Calculated properties

Within revTPSS, CsCl-type InSe in Pm-3m is found to have a ⟨vF⟩ of 8.890 10⁵ m/s.
MnFeSe2 in P-3m1 was studied in optB88-vdW, where its ⟨vF⟩ equals 2.689 10⁵ m/s and its highest spin magnetic moment among all atomic sites equals 3.791 μB.
ZrN in P63/mmc was studied in PBEsol (remark: doubtful), where its ⟨vF⟩ equals 5.869 10⁵ m/s.
Heusler TiCo2Sn in Fm-3m was studied in PBEsol, where its ⟨vF⟩ equals 2.738 10⁵ m/s and its highest spin magnetic moment among all atomic sites equals 1.011 μB. When it is measured, the ordered moment is 1.03 μB (for Co, Moment per Co).
YAlAs2 in P4/mmm was studied in r2SCAN+rVV10, where its ⟨vF⟩ equals 6.101 10⁵ m/s.
silver in Im-3m was studied in PBEsol, where its ⟨vF⟩ equals 13.62 10⁵ m/s, its single-crystal elastic constant C11 equals 109.0 GPa, its single-crystal elastic constant C12 equals 118.5 GPa and its single-crystal elastic constant C44 equals 71.85 GPa.
Ni3Fe in Fm-3m was studied in BLYP, where its ⟨vF⟩ equals 2.566 10⁵ m/s and its highest spin magnetic moment among all atomic sites equals 2.792 μB. Measurements on Ni3Fe (phase not stated) find an ordered moment of 2.97 μB (for Fe, ordered alloy, order about 0.9 assumed, neutron diffraction).
Within r2SCAN, HgZn in P4/mmm (remark: doubtful) is found to have a ⟨vF⟩ of 14.37 10⁵ m/s.
NiSc in Pm-3m was studied in WC, where its ⟨vF⟩ equals 6.108 10⁵ m/s.
Within vdW-DF-cx, ScInSiS in P3m1 is found to have a ⟨vF⟩ of 2.661 10⁵ m/s.
hexagonal close-packed germanium was studied in LDA (remark: doubtful), where its ⟨vF⟩ equals 14.56 10⁵ m/s and its structural energy difference relative to the Pm-3m form equals 89.72 meV atom⁻¹.
Within PBEsol, beta′-NbRu (pressurized to 10 GPa) is found to have a ⟨vF⟩ of 4.840 10⁵ m/s.
titanium nitride in P63/mmc (keeping the ZrN lattice) was studied in vdW-DF-C09 (remark: doubtful), where its ⟨vF⟩ equals 2.871 10⁵ m/s.
Within PBE, ZrTiSi2 in Pmm2 (pressurized to 10 GPa) (remark: doubtful) is found to have a ⟨vF⟩ of 4.875 10⁵ m/s.
EuO in Fm-3m was studied in LAK, where its ⟨vF⟩ equals 1.368 10⁵ m/s and its highest spin magnetic moment among all atomic sites equals 6.475 μB. Measurements on EuO (Fm-3m) find an ordered moment of 6.9 μB (rock salt, for Eu).
Within LDA, hcp La in P63/mmc (+3% biaxial strain in the (0001) plane, other dimensions held) (remark: doubtful) is found to have a ⟨vF⟩ of 3.549 10⁵ m/s.
hafnium nitride in P63/mmc (+1.6% axial strain in the [0001] direction) was studied in r2SCAN (remark: doubtful), where its ⟨vF⟩ equals 6.719 10⁵ m/s.
TiS2 in P-3m1 (+3% biaxial strain in the (0001) plane) was studied in PBEsol, where its ⟨vF⟩ equals 2.801 10⁵ m/s.
Within PBEsol, CdHgSTe in P4/mmm (keeping the GeHgSTe lattice) (remark: doubtful) is found to have a ⟨vF⟩ of 7.868 10⁵ m/s.
β-brass (CuZn) was studied in LDA (remark: doubtful), where its ⟨vF⟩ equals 13.05 10⁵ m/s.
FeMn2Pt in Pmmm (keeping the FePd2Pt lattice) was studied in PBEsol, where its ⟨vF⟩ equals 2.238 10⁵ m/s, its spin polarization P close to the Fermi level equals -13.17 % and its highest spin magnetic moment among all atomic sites equals 3.351 μB.
Within LAK, PdCoOS in R3m (+1% equibiaxial strain in (11-20)) is found to have a ⟨vF⟩ of 4.947 10⁵ m/s, a strain energy of 2.822 meV atom⁻¹ and an average in-plane normal stress (+ tensile, − compressive) of 3.144 GPa.
Co2FeAl in Fm-3m was studied in PW91, where its ⟨vF⟩ equals 6.462 10⁵ m/s and its highest spin magnetic moment among all atomic sites equals 2.759 μB. In experiments on CoFe0.5Al0.5 (Pm-3m), the ordered moment is 2.68 μB (film, 10 nm, for Fe, 300 K, XMCD sum rules).
manganese telluride in P63/mmc (+3.6% equibiaxial strain in (0001)) was studied in LDA, where its ⟨vF⟩ equals 2.894 10⁵ m/s, its highest spin magnetic moment among all atomic sites equals 4.257 μB, its strain energy equals 14.93 meV atom⁻¹ and its average in-plane normal stress (+ tensile, − compressive) equals 2.984 GPa. In the lab, MnTe (P63/mmc) shows an ordered moment of 4.62 μB (for Mn, at 2 K, by neutron diffraction, on a single crystal).
Within PBEsol, hcp cadmium (remark: doubtful) is found to have a ⟨vF⟩ of 14.20 10⁵ m/s and a Voigt-Reuss-Hill Poisson ratio ν_VRH of 0.335. Measurements on it find a Poisson's ratio of 0.3 (isotropic).
tellurium in Pmma was studied in r2SCAN+rVV10 (remark: doubtful), where its ⟨vF⟩ equals 11.93 10⁵ m/s.
InBiS2 in P-6m2 (at 3 GPa) was studied in PBEsol, where its ⟨vF⟩ equals 4.119 10⁵ m/s.
CuAl in P4/mmm was studied in PBE (remark: doubtful), where its ⟨vF⟩ equals 8.623 10⁵ m/s.
Within PW91, FeCo2Si in Fm-3m (+0.5% equibiaxial strain in (001)) is found to have a ⟨vF⟩ of 2.440 10⁵ m/s and a highest spin magnetic moment among all atomic sites of 2.644 μB. Experiment gives unstrained FeCo2Si (L2_1 full Heusler, Fm-3m) an ordered moment of 2.6 μB (for Fe, 300 K, XMCD at L2).
ZrAl2Sn in Pmm2 (+2% uniaxial strain along [100]) was studied in PBEsol (remark: doubtful), where its ⟨vF⟩ equals 4.802 10⁵ m/s.
ZnPbS2 in P4mm (pressurized to 4 GPa) was studied in LDA, where its ⟨vF⟩ equals 5.023 10⁵ m/s.
Within rev-vdW-DF2, 1T-titanium diselenide in P-3m1 (+2% equibiaxial strain in (0001)) is found to have a ⟨vF⟩ of 3.271 10⁵ m/s, a strain energy of 6.641 meV atom⁻¹ and an average in-plane normal stress (+ tensile, − compressive) of 2.581 GPa.